First-principles data

KNa(IO3)2 [R3] by r2SCAN meta-GGA → volume 17.0 Å³ per atom
Na5CaSnSb [P-6m2, hexagonal] by r²SCAN+rVV10 → volume 30.2 Å³ per atom
TiSe [I4_1md, tetragonal] by r2SCAN meta-GGA → volume 17.1 Å³ per atom; vs experiment: TiSe (P63/mmc): volume = 17.06 Å³/atom (diffraction)
Tl17O7Br3 [P6_3/mmc, hexagonal] by r²SCAN+rVV10 → volume 24.6 Å³ per atom
CuTe2Br [P2_1/c, monoclinic] by r²SCAN+rVV10 → volume 28.8 Å³ per atom; vs experiment: volume = 28.44 Å³/atom (diffraction)
ThTiBr8 [I-4, tetragonal] by r²SCAN+rVV10 → volume 33.8 Å³ per atom
ZrGeTe [P4/nmm] by r²SCAN+rVV10 → volume 22.8 Å³ per atom; vs experiment: volume = 21.42 Å³/atom (diffraction)
Y2Zn3P4 [P6_3/mmc, hexagonal] by r2SCAN meta-GGA → volume 20.1 Å³ per atom
SbOCl [C2/c, monoclinic] by r²SCAN+rVV10 → volume 22.0 Å³ per atom; vs experiment: SbOCl (P21/c): volume = 22.66 Å³/atom (diffraction)
Rh2O3 [Pbca] by r2SCAN meta-GGA → volume 10.4 Å³ per atom
K2Li2(SeO3)(SeO4) [Pc, monoclinic] by r2SCAN meta-GGA → volume 16.4 Å³ per atom
CaCuPH [P-6m2] by r2SCAN meta-GGA → volume 13.7 Å³ per atom